DFT results

1. Ga₄Re₃MnSi₄ [I4mm], +3% [110] uniaxial strain, lateral dimensions fixed: r²SCAN energy relative to the unstrained cell 13.60 meV/atom, uniaxial stress, positive in tension 10.59 GPa
2. CuRuW₂ [Cmmm]: r²SCAN formation energy 0.22 eV per atom
3. silicon dioxide [Cc], (010) biaxial strain, ε = +1.6%: r²SCAN (remark: without LO-TO splitting) highest zone-center phonon frequency 1248 cm⁻¹ [experiment: unstrained SiO2 (rutile (stishovite), P42/mnm): highest zone-centre phonon 967 cm⁻¹ (Raman scattering)]
4. beta1-AlCu₃: r²SCAN lowest optical phonon at the zone centre (negative if imaginary) 164.3 cm⁻¹